Simulation summary

Mg-Au-Cu compound Mg2AuCu (space group P4/mmm) by LDA -> density of states N(E) averaged over approximately EF ± 0.2 eV 0.282 states/eV per atom, Fermi-surface average of vF 11.33 10⁵ m/s
La-Au-Zn-Sn compound LaAuZn2Sn (space group I4mm), same cell size and shape as SrAuZn2Sn by r²SCAN -> average nearest-neighbor distance 2.785 Å, avg. NN distance at the La site (16 neighbors) 3.525 Å
hafnium zirconium sulfide (HfZr2S6) (space group P-31m) by rev-vdW-DF2 -> average volume per atom 22 Å3/atom
AuCrS2 (space group R-3m), +1% biaxial strain in the (10-10) plane by PET-OMat-S (machine-learned potential) -> average volume per atom 20 Å3/atom; vs expt.: unstrained AuCrS2 (R3m): volume 18.78 Å³/atom (diffraction)
Mo2CuC (space group P63/mmc) by r2SCAN+SOC -> density of states N(E) averaged over approximately EF ± 0.2 eV 0.497 states/eV per atom
yttrium gallium arsenide (YGaAs2) (space group P-4m2) by PET-MAD-S 1.6 (machine-learned potential) (remark: without LO-TO splitting) -> highest optical phonon frequency at Γ 227 cm^-1
germanium selenide (space group P3m1) by sX-LDA -> calculated energy gap 0.2 eV; vs expt.: GeSe (orthorhombic, Pnma): band gap 1.16 eV
V-Pt-Ir compound V2Pt3Ir3 (space group P-6m2) by PBEsol -> average volume per atom 14 Å3/atom